Computed values

Within rigid-ion Morse (force field), MgSnO₃ (R32) (+2.4% uniaxial deformation along [11-20]) is found to have a V/N of 11.5 Å^3/atom.
Within r2SCAN meta-GGA, ScNiP (F-43m) is found to have a V/N of 15.1 Å^3/atom.
Within SevenNet-0 (machine-learned potential), beta-SbO₂ (C2/c) is found to have a V/N of 13.7 Å^3/atom. Experiment gives it a volume of 12.66 Å³/atom (diffraction).
Within PBEsol+D3(BJ), Cd₃BeSe₃Te (P3m1) is found to have a V/N of 25.6 Å^3/atom.
Ge₈SSe₇ (Pm) (-1.2% (001) biaxial strain) was studied in DFT-LDA, where its V/N equals 20.7 Å^3/atom.
Within DFT (PBEsol), ZnSiBi₂ (P4/mmm) is found to have a V/N of 23.1 Å^3/atom.
SnGe₃S₄ (C2/m) (-2% (001) biaxial strain) was studied in DFT-LDA, where its V/N equals 19.4 Å^3/atom.
Nb₂CN (P4/mmm) (+4.5% uniaxial deformation along [100]) was studied in LAK, where its V/N equals 11.5 Å^3/atom.